Band gap, by material and method

double perovskite Sr2NiTeO6 (C2/m). Calculations give 2.96 eV with r²SCAN+U, 0.39 eV with PBEsol, 0.56 eV with PBE, 3.82 eV with HSE06 and 1.71 eV with r2SCAN. Experiment gives 3.71 eV (powder, 298 K, diffuse reflectance).

HfSe2 (P-3m1). Calculations give 1.15 eV with QSGW with the vertex, 0.56 eV with PBE, 0.81 eV with HSE06+D3, 0.67 eV with DD-RSH-CAM with spin-orbit coupling and 0.77 eV with DD-r²SCANH with spin-orbit coupling. In the lab it is 1.1 eV.

Lu2ZnS4 (Pnma). Calculations give 3.80 eV with DD-r²SCANH with spin-orbit coupling, 3.92 eV with GW (G0W0 from r²SCAN), 3.35 eV with HSE06 and 2.70 eV with r2SCAN. Measurements give 3.7 eV (olivine type).

orthorhombic BaCeO3 (Pnma). Calculations give 4.42 eV with DD-r²SCANH with spin-orbit coupling, 2.51 eV with r2SCAN, 2.46 eV with r²SCAN+D4, 4.13 eV with HSE06, 2.51 eV with r²SCAN+U, 2.23 eV with PBEsol, 2.20 eV with PBE and 2.68 eV with TASK. Measurements give 4.1 eV (optical absorption), 3.1 eV (optical gap, powder, onset of absorption edge, air-annealed, optical transmission) and 3.2 eV (perovskite).